Calculated properties

When FeMoWB2 (Cmmm) is calculated with PBE (remark: doubtful: it includes the strain energy of another functional's geometry), the enthalpy of formation is -0.4 eV/atom. When ordered Ga0.5Al0.5Sb (R3m) (biaxial ε∥ = -2.4%, (0001) plane) is calculated with PET-OMAD-S (machine-learned potential), the volume per atom is 28 Å3/atom. We ran PBE on Sn2Mn5ScC2 (I4/mmm) (biaxial ε∥ = -1.5%, (110) plane) and found that its magnetization M is 1.5 Bohr magnetons per atom. We ran PBE+U on TiFeNaF6 (P321) and found that its volume per atom is 13 Å3/atom. When MoZrS4 (P-6m2) is calculated with GFN1-xTB (tight binding) (remark: doubtful: it relaxed to a cell whose proportions differ from the given one's by over 8%), the computed direct gap Eg,dir is 0.806 eV. We ran HSE06@PBE on a free-standing 2D crystal of WSTe and found that its computed direct gap Eg,dir is 2.218 eV. We ran PBE+U on Li5VSi2O8 (C2) and found that its enthalpy of formation is -2.8 eV/atom. We ran PBE on FeSrO2 (P4/mmm) (under biaxial strain of +2.4% in the (001) plane, other dimensions fixed) and found that its density of electronic states g(E) within roughly 0.2 eV on either side of the Fermi level is 0.492 states/eV per atom, its mean Fermi speed is 3.193 10⁵ m/s, its spin polarization around the Fermi energy is -69.96 % and its maximum spin magnetic moment on a single atom is 2.896 μB. Measurements on unstrained FeSrO2 (P4/mmm) find an ordered moment of 3.6 μB (for Fe, 10 K, neutron powder diffraction). We ran PBEsol on HfTaC2 (R-3m) and found that its density of electronic states g(E) within roughly 0.2 eV on either side of the Fermi level is 0.278 states/eV per atom, its mean Fermi speed is 7.466 10⁵ m/s, its Drude ħω_p (rms average over x, y and z) is 6.284 eV, its intraband plasma energy for polarisation parallel to the basal plane is 6.178 eV, its Drude plasma energy ħω_p along the c axis is 6.489 eV and its orientation-averaged ρλ product is 10.07 10⁻¹⁶ Ω m². We ran PBE on W2GaCuO8 (P2) (biaxial ε∥ = +1.5%, (010) plane) (remark: doubtful) and found that its effective mass of electrons is 1.46 m₀. When Ni5Fe2 (C2/m) (biaxial ε∥ = +4.5%, (001) plane) is calculated with PBEsol, the computed bandgap energy is 0.0 eV. We ran HSE06@PBE on InHF2 (P4/mmm) (+3% biaxial strain in the (001) plane, other dimensions held) and found that its computed direct gap Eg,dir is 3.397 eV.